[r2SCAN meta-GGA] Ag2HgSiSeTe3 (Cm, no. 8): computed band gap = 0.45 eV
[HSE06 hybrid DFT] low-temperature monoclinic BaBiO3 (P21/c, no. 14), +2% biaxial strain in the (001) plane: computed smallest direct gap = 1.655 eV
[PBEsol+SOC] CuMoO4 (Cmcm, no. 63), +2.4% uniaxial strain along [100]: net magnetic moment = 0.17 μB/atom
[r2SCAN meta-GGA] CaMg2Hf9P3 (P-3m1, no. 164): volume = 23.0 Å³/atom
[rVV10] MnIrO4 (P2/m, no. 10), +1% biaxial strain in the (100) plane: volume = 11.6 Å³/atom
[PET-OMat-S (machine-learned potential)] Lu3IrO (R-3c): volume = 18.8 Å³/atom
[r2SCAN meta-GGA] Fe4CoMn4 (I4/mmm, no. 139): density = 9.132 g/cm³, mean distance to the nearest neighbour = 2.419 Å, lattice constant a = 7.295 Å, lattice constant c = 3.431 Å, mean distance from the Co site to its 12 nearest neighbours = 2.424 Å
[rSCAN] YScO4 (Cm, no. 8), +1% biaxial strain in the (001) plane: mean electron effective mass = 1.62 m_e
[PET-OMat-S (machine-learned potential)] LiIBr2 (R-3m): lowest optical phonon at the zone centre (negative if imaginary) = 43.71 cm⁻¹
[WC] LaLuO3 (Imma) (remark: doubtful: it includes the strain energy of another functional's geometry): formation energy = -3.61 eV/atom
[HSE06+D3] C9H3Cl2NO2S (C2/c, no. 15), at 4.5 GPa: volume = 10.9 Å³/atom; vs experiment: C9H3Cl2NO2S (C2/c) at ambient pressure: volume = 13.11 Å³/atom (120 K, diffraction)
[GGA-PBEsol] TaMoFe4 (P-3m1, no. 164) (remark: doubtful): density of states within about 0.4 eV of the Fermi level = 1.290 states/eV per atom, spin polarisation near the Fermi level = 3.74 %, largest spin moment on one atom = 1.068 μB